Computed values

monoclinic C₁₆H₁₄BrNO₄ (P2₁) was studied in r2SCAN + SOC, where its r²SCAN bandgap including SOC equals 3.72 eV. Within r2SCAN + SOC, TlInGa2Br8 (I-4m2) is found to have a r²SCAN bandgap including SOC of 2.68 eV. cubic magnesium nitrate (Pa3̄) was studied in r2SCAN + SOC, where its r²SCAN bandgap including SOC equals 4.42 eV. Within r2SCAN + SOC, LiTaO3 (Cmcm) is found to have a r²SCAN bandgap including SOC of 3.13 eV. When LiTaO3 (R3c) is measured, the band gap is 4.71 eV (UV absorption edge). Within r2SCAN + SOC, rhombohedral Rh₂Sn₃S₃ (R3̄) is found to have a r²SCAN bandgap including SOC of 0.68 eV. orthorhombic PbS₃O₁₀ (Pbcn) was studied in r2SCAN + SOC, where its r²SCAN bandgap including SOC equals 4.76 eV. Within r2SCAN + SOC, NiZrSnS3 (P21/m) is found to have a r²SCAN bandgap including SOC of 0.32 eV. Within r2SCAN + SOC, rhombohedral NaBa₃NbS₆ (R3̄c) is found to have a r²SCAN bandgap including SOC of 1.23 eV. orthorhombic C₂H₆Br₃InSe (Pnma) was studied in r2SCAN + SOC, where its r²SCAN bandgap including SOC equals 3.56 eV. Within r2SCAN + SOC, Pb4AtBr7 (P3m1) is found to have a r²SCAN bandgap including SOC of 1.02 eV. trigonal K₂Tl₄O₇ (P3̄1m) was studied in r2SCAN + SOC, where its r²SCAN bandgap including SOC equals 0.37 eV. K2MgZnF6 (P4/mmm) was studied in r2SCAN + SOC, where its r²SCAN bandgap including SOC equals 5.93 eV.